[DFT (PBEsol)] Zr3O (P6322), W substituting for Zr, 1 in 18: energy of substitution = 1.89 eV
[DFT (PBEsol)] Cs4BrCl3 (Im-3m, cubic): formation enthalpy = -1.97 eV per atom
[DFT (PBE)] hexagonal La2O3, Gd substituting for La, sublattice concentration 1/12: lattice constant a = 3.922 Å, lattice constant c = 6.162 Å, doped-site bond distance d_avg, averaged over the 7 nearest neighbours = 2.472 Å, ΔV_atom/V_atom = -1.089 %
[MACE-MPA-0 (machine-learned potential)] PdNiSi2 (Pmn2_1, orthorhombic): mean atomic volume = 13.5 Å³ per atom
[DFT (PBE)] wolframite-type MnMoO4 (P2/c), (001) surface, 5.0 Å film (remark: not the ground state): highest spin magnetic moment among all atomic sites = 3.784 μ_B
[DFT (PBE)] AlB2-type HfB2 (P6/mmm), neutral Hf vacancy, 24-atom cell, B-rich: E_f = 2.31 eV
[PET-OMat-S (machine-learned potential)] Ba4Sn3PbS8 (P1): G_H = 10.92 GPa, Young's modulus (Voigt–Reuss–Hill average) = 28.28 GPa, maximum zone-centre phonon frequency ω_max of the modelled cell = 258.4 cm^-1, mixing enthalpy with respect to P21/c BaSnS2 and P21/c BaPbS2 = 1.816 meV per atom, Poisson's ratio from the Hill-averaged bulk and shear moduli = 0.294, longitudinal sound velocity v_l (polycrystalline) = 2.875 km s⁻¹
[DFT-LDA] Cu, (111) face, 8.2 Å thin film (remark: doubtful: it includes the strain energy of another functional's geometry): surface energy = 1.77 J m-2 [lab value: Cu (Fm-3m): mean surface energy = 1.725 J/m² (crystal-vapor)]
[DFT (PBEsol)] W2MoTeO12 (P1, triclinic) (remark: doubtful: the cell and its end members may not have kept one structure): mixing enthalpy with respect to P21 WMoO6 and P21 WTeO6 = 1.814 meV per atom
[DFT (PBE)] Zn3InGaO6 (R3m, rhombohedral): lattice constant a = 3.339 Å, lattice constant c = 42.05 Å
[DFT (PBE)] CaF2-type CoSi2, (111) face, 9.2 Å thin film: near-Fermi-level density of states (DOS, window half-width ≈ 0.2 eV) = 0.695 states/eV per atom
[DFT (PBEsol)] chalcopyrite ZnGeAs2, S substituting for As, sublattice concentration 1/16: computed E_LUMO − E_HOMO = 0.000 eV
[DFT (PBEsol)] YAgTe2 (P-421m), (100) surface, 10.4 Å film: EA = 4.65 eV
[DFT (PBEsol)] Nb2O5 (Pmmn, orthorhombic), (010) face, 12.9 Å thin film: ⟨d_NN⟩ = 1.864 Å, slab thickness between the outermost nuclei = 10.97 Å, minimum interatomic distance = 1.788 Å
[WC] zinc-blende SiGe, (110) face, H-passivated thin film, t = 11.9 Å: valence band maximum below the vacuum level = 4.49 eV
[DFT (PBEsol)] Rb2Cu2Ti2P3N (Fmm2): crystallographic density D_x = 3.746 g/cm³, ⟨d_NN⟩ = 2.326 Å, lattice constant a = 7.646 Å, unit-cell parameter b = 7.925 Å, lattice constant c = 14.65 Å, average distance between N and its 4 nearest neighbours = 2.094 Å
[DFT (PBE)] HfZrS4 (Cmmm, orthorhombic): formation enthalpy = -1.47 eV per atom
[PET-OMat-S (machine-learned potential)] rhombohedral BaTiO3: mean atomic volume = 13.6 Å³ per atom [lab value: volume = 12.84 Å³/atom (diffraction)]
[r2SCAN meta-GGA] CaF2 (Pnma, orthorhombic), neutral Ca monovacancy, 24-atom supercell: net spin magnetization integrated over the cell = 2 μ_B, highest spin magnetic moment among all atomic sites = 0.366 μ_B
[DFT-LDA] NbWMo (Fmm2, orthorhombic), (010) face, 4.5 Å thin film: near-Fermi-level density of states (DOS, window half-width ≈ 0.2 eV) = 1.039 states/eV per atom
[DFT (PBE)] HfTiGa4 (I-4m2, tetragonal), Hg substituting for Ga (next to 6 Ga, 2 Hf and 4 Ti), sublattice concentration 1/16 (remark: doubtful: it includes the strain energy of another functional's geometry): energy of substitution = 0.80 eV
[DFT (PBE)] t-LaNbO4, Zr substituting for La, sublattice concentration 1/4 (remark: doubtful): highest spin magnetic moment among all atomic sites = 0.263 μ_B
[DFT (PBE)] Hf2Zr4C3N3 (C2/m), (100) surface, 4.9 Å film: surface energy = 3.23 J m-2
[PBEsol+D3(BJ)] In4As2NSb (Pm, monoclinic): near-Fermi-level density of states (DOS, window half-width ≈ 0.4 eV) = 0.154 states/eV per atom
[DFT-LDA] ScInN2 (C2/m, monoclinic): lattice constant a = 13.99 Å, unit-cell parameter b = 3.223 Å, lattice constant c = 6.352 Å, crystallographic density D_x = 6.721 g/cm³, ⟨d_NN⟩ = 2.229 Å, β angle of the conventional unit cell = 103.6 °
[DFT (PBE)] Sc2AlInN4 (Pmmm, orthorhombic) (remark: doubtful: it includes the strain energy of another functional's geometry): mixing enthalpy with respect to Pmmm Sc3InN4 and Pmmm Al3InN4 = 38.65 meV per atom
[DFT-LDA] Al2PAs (R3m, rhombohedral), (11-20) face, 9.9 Å thin film (remark: doubtful: it includes the strain energy of another functional's geometry): surface energy = 0.96 J m-2
[MACE-MPA-0+D3(BJ) (machine-learned potential)] InGa2Al3As6 (P1), neutral In-on-Al antisite (site 3 of 3), 24-atom cell, from the pure elements: E_f = 0.70 eV
[r2SCAN meta-GGA] Sc3AlN4 (I4/mmm, tetragonal), neutral N monovacancy (next to 1 Al and 5 Sc), 32-atom cell, chemical potentials of the pure elements: E_f = 4.20 eV
[Stillinger-Weber (force field)] HgTe (F-43m, cubic), (110) face, 11.8 Å thin film: surface energy = 0.42 J m-2
[DFT-LDA] BiRu2AsO6 (R3, rhombohedral), Pb substituting for As, sublattice concentration 1/4: computed E_LUMO − E_HOMO = 0.000 eV
[HSE06 hybrid DFT] rock-salt RbF (Fm-3m): computed energy gap = 7.45 eV [lab value: band gap = 10.3 eV (NaCl structure)]